Computed values

Formula	Symmetry	Case	lab value	Theory	Theoretical band gap [eV]
VNbO4	Cmmm, no. 65	-	-	LAK	0.00
HfZrCN	P3m1	-	-	LDA	0.00
GeSc2Se2Te2	R3m	at 3 GPa	-	LDA	0.00
MoSeTe	R3m	+2% biaxial strain in the (0001) plane	-	HSE06@PBE	0.85
hexagonal Ge2Bi2Te5	P-3m1, no. 164	-	-	GW (G0W0@PBE)	0.86
KCO2	Pbam, no. 55	+1.5% shear strain between [010] and [001]	-	revPBE	2.82
K2Zn6O7	P42/mnm	-1.5% biaxial strain in the (100) plane	-	HSE06	2.50
ZrNiAuIn	P4mm, no. 99	-	-	PBEsol	0.00
CuBiO2	Immm, no. 71	-2.25% biaxial strain in the (010) plane, other dimensions held	-	HSE06	1.61
MgZn4O5	R3m, no. 160	+1% biaxial strain in the (10-10) plane	Mg0.2Zn0.8O (wurtzite, P63mc): band gap = 3.58 eV (film, 300 K, UV-Vis transmittance and reflectance)	PBEsol	0.84
ScPb2TaO6	Amm2, no. 38	+1% uniaxial strain along [001], other dimensions held	-	PBEsol0	4.48
InGaS3	R32	-	InGaS3 (P61): band gap = 2.73 eV (imaging spectroscopic ellipsometry)	PBE	0.17
CaMgTe2Se8	I-4, no. 82	at 4 GPa	-	PBEsol	0.00
SnZnO2	Pm	at 16 GPa	-	LDA	0.00
ScAlN2	P3m1, no. 156	-	-	HSE06	4.38
ZrSi3C2Ge2	R3m, no. 160	at 10 GPa	-	GFN1-xTB (tight binding)	0.00